[PET-MAD-S 1.6 (machine-learned potential)] ordered Ta0.5Nb0.5S4 [P422]: cell volume per atom = 18.8 Å3/atom
[Stillinger-Weber (force field)] ordered Cd0.5Hg0.5Se [P-4m2]: cell volume per atom = 27.9 Å3/atom
[r²SCAN] ordered W0.75Mo0.25O3 [P4/mmm], -2.4% biaxial strain in the (110) plane: cell volume per atom = 13.4 Å3/atom
[SevenNet-0+D3(BJ) (machine-learned potential)] ScSbSe2Te [R3m]: cell volume per atom = 26.5 Å3/atom
[DFT-LDA] hexagonal diamond Si [P6_3/mmc]: cell volume per atom = 19.6 Å3/atom [observed: Si (Fd-3m): volume 20.02 Å³/atom (diffraction)]
[MACE-MPA-0 (machine-learned potential)] anti-Ruddlesden–Popper Ca4As2O [I4/mmm]: cell volume per atom = 23.3 Å3/atom
[GGA-PBE] NbSiAs [P4/nmm]: cell volume per atom = 16.3 Å3/atom [observed: volume 16.04 Å³/atom (diffraction)]
[rev-vdW-DF2] YGe2SbTe5 [P3m1]: cell volume per atom = 30.3 Å3/atom
[GGA-PBE] fluorite-type CoSi2: cell volume per atom = 13.0 Å3/atom [observed: volume 12.87 Å³/atom (diffraction)]
[SevenNet-0 (machine-learned potential)] AuCd-type MoIr, -2% uniaxial strain along [010]: cell volume per atom = 15.0 Å3/atom [observed: unstrained MoIr (Pmma): volume 14.64 Å³/atom (diffraction)]
[rev-vdW-DF2] VSe2 [P-3m1] (remark: not the ground state): cell volume per atom = 19.7 Å3/atom
[GGA-PBE] Ge3N4 [I-43d]: cell volume per atom = 11.7 Å3/atom
[GGA-PBEsol] SnZrTi2O8 [Pmm2]: cell volume per atom = 10.5 Å3/atom
[SevenNet-l3i5 (machine-learned potential)] InSc3N4 [Pmmn]: cell volume per atom = 14.0 Å3/atom
[GGA-PBE] Ti6Co16SiAs6 [Fm-3m]: cell volume per atom = 12.3 Å3/atom
[CHGNet 0.3.0 (machine-learned potential)] ordered Cd0.25Zn0.75S0.5Te0.5 [P-4m2], -0.8% biaxial strain in the (001) plane (remark: doubtful: it relaxed to a cell whose proportions differ from the given one's by over 8%): cell volume per atom = 26.1 Å3/atom
[GGA-PBEsol] YInAl2N4 [Pmm2]: cell volume per atom = 11.0 Å3/atom
[r²SCAN] HfSiC2 [P3m1]: cell volume per atom = 13.1 Å3/atom
[rigid-ion Morse (force field)] Sc2MgO4 [R3m]: cell volume per atom = 12.5 Å3/atom
[PET-OMat-S (machine-learned potential)] corundum-type Rh2O3, at 1.5 GPa: cell volume per atom = 10.7 Å3/atom
[GGA-PBEsol] SrGdCuO4 [I4mm]: cell volume per atom = 12.3 Å3/atom
[MACE-MPA-0+D3(BJ) (machine-learned potential)] SnGeSiN4 [P21/m], -2% biaxial strain in the (001) plane: cell volume per atom = 12.8 Å3/atom
[PET-OMAD-S (machine-learned potential)] ordered Cd0.5Zn0.5SnO3 [R3], -0.8% biaxial strain in the (0001) plane: cell volume per atom = 12.1 Å3/atom
[r²SCAN+D3(BJ)] Na4SeSO8 [F222]: cell volume per atom = 12.9 Å3/atom